Formula	Symmetry	System	Method	Result	experiment
Rb2Na3Br5	C2/m	-1% uniaxial strain along [001]	r²SCAN	cell parameter a 15.69 Å; b 4.512 Å; unit cell dimension c 11.14 Å; calculated density 3.278 g/cm^3; mean NN distance 2.996 Å; shortest Na nearest-neighbour distance 2.839 Å	-
orthorhombic Au2 Ge1 O4 Sr1	I222	-2% [010] uniaxial strain	HSE06	cell parameter a 5.728 Å; b 6.485 Å; unit cell dimension c 7.252 Å; calculated density 7.621 g/cm^3; mean NN distance 1.938 Å; shortest Au nearest-neighbour distance 2.058 Å	-
trigonal Ba1 Pb2 Te3	P-3m1	(0001) biaxial strain, ε = +0.5%	HSE06	cell parameter a 4.752 Å; unit cell dimension c 11.54 Å; calculated density 6.874 g/cm^3; mean NN distance 3.324 Å; shortest Pb nearest-neighbour distance 3.296 Å; longest center-to-vertex distance in the Pb coordination polyhedron 3.297 Å	-
triclinic C26H26S2	P-1	at p = 1 GPa	r2SCAN+D3(BJ)	cell parameter a 4.355 Å; b 9.072 Å; unit cell dimension c 11.93 Å; calculated density 1.467 g/cm^3; mean NN distance 1.168 Å; shortest C nearest-neighbour distance 1.081 Å	C26H26S2 (P-1): a = 4.584, b = 9.223, c = 12.488 Å (single crystal, 120 K, single-crystal X-ray diffraction, on the paper's own axes)
orthorhombic Co5 Ir1 Sc6	Cmmm	+1.5% [001] uniaxial strain	GGA-PBEsol	cell parameter a 4.361 Å; b 13.07 Å; unit cell dimension c 6.279 Å; calculated density 7.022 g/cm^3; mean NN distance 2.666 Å; shortest Sc nearest-neighbour distance 2.659 Å	-
trigonal S4 Se2 Sn1 Ta2	P3m1	(0001) biaxial strain, ε = -1.2%	r2SCAN+D3(BJ)	cell parameter a 3.402 Å; unit cell dimension c 19.24 Å; calculated density 6.602 g/cm^3; mean NN distance 2.545 Å; shortest Se nearest-neighbour distance 2.660 Å; longest center-to-vertex distance in the Se coordination polyhedron 2.665 Å	-
Hf3GeO	Cmcm	+2.4% uniaxial strain along [100]	r²SCAN	cell parameter a 3.550 Å; b 10.86 Å; unit cell dimension c 8.371 Å; calculated density 12.85 g/cm^3; mean NN distance 2.362 Å; shortest Ge nearest-neighbour distance 2.708 Å	-
normal spinel MgAl2O4	-	-0.75% [111] uniaxial strain	HSE06	cell parameter a 8.067 Å; calculated density 3.600 g/cm^3; mean NN distance 1.915 Å; shortest Al nearest-neighbour distance 1.912 Å; longest center-to-vertex distance in the Al coordination polyhedron 1.917 Å; mean lateral strain ε_lat 0.149 %	unstrained MgAl2O4 (Fd-3m): a = 8.08 Å; unstrained MgAl2O4 (spinel, Fd-3m): density = 3.58 g/cm³
CuSnSb2	I-42d	at 4.5 GPa	r²SCAN	cell parameter a 6.048 Å; unit cell dimension c 12.04 Å; calculated density 6.423 g/cm^3; mean NN distance 2.544 Å; shortest Sb nearest-neighbour distance 2.463 Å; longest center-to-vertex distance in the Sb coordination polyhedron 2.463 Å	-
orthorhombic Br1 C1 N1	Pmmn	-	HSE06+D3	cell parameter a 4.143 Å; b 6.045 Å; unit cell dimension c 5.740 Å; calculated density 2.447 g/cm^3; mean NN distance 1.363 Å; shortest N nearest-neighbour distance 1.157 Å	density = 2.015 g/cm³ (293 K)
orthorhombic O1 S3 Sc2 Sr1	Cmc21	-	HSE06	cell parameter a 3.632 Å; b 11.75 Å; unit cell dimension c 12.84 Å; calculated density 3.511 g/cm^3; mean NN distance 2.405 Å; shortest Sr nearest-neighbour distance 2.887 Å	-
trigonal Cu2 Hf1 P2	P-3m1	-	r²SCAN	cell parameter a 3.782 Å; unit cell dimension c 6.134 Å; calculated density 8.033 g/cm^3; mean NN distance 2.371 Å; shortest P nearest-neighbour distance 2.299 Å; longest center-to-vertex distance in the P coordination polyhedron 2.659 Å	a = 3.799, c = 6.16 Å (powder)
alpha-MoO3	Pnma	+1.6% biaxial strain in the (100) plane	r2SCAN+rVV10	cell parameter a 13.40 Å; b 3.746 Å; unit cell dimension c 3.965 Å; calculated density 4.805 g/cm^3; mean NN distance 1.764 Å; shortest O nearest-neighbour distance 1.675 Å	MoO3 (Pnma): a = 13.864, b = 3.698, c = 3.958 Å (powder X-ray diffraction, on the paper's own axes); unstrained MoO3 (molybdite, Pnma): density = 4.72 g/cm³
triclinic Cl4 Ga1 Hg1	P-1	-2.4% [100] uniaxial strain	HSE06+D3	cell parameter a 6.388 Å; b 6.712 Å; unit cell dimension c 9.464 Å; calculated density 3.941 g/cm^3; mean NN distance 2.238 Å; shortest Hg nearest-neighbour distance 2.509 Å	-
InBi	P4/mmm	at 1 GPa	r²SCAN	cell parameter a 3.387 Å; unit cell dimension c 5.092 Å; calculated density 9.206 g/cm^3; mean NN distance 3.387 Å; shortest Bi nearest-neighbour distance 3.387 Å; longest center-to-vertex distance in the Bi coordination polyhedron 3.495 Å	-
trigonal Co5 Ge2 Ni2 Si2	P3m1	-	r²SCAN	cell parameter a 3.863 Å; unit cell dimension c 9.936 Å; calculated density 7.934 g/cm^3; mean NN distance 2.319 Å	-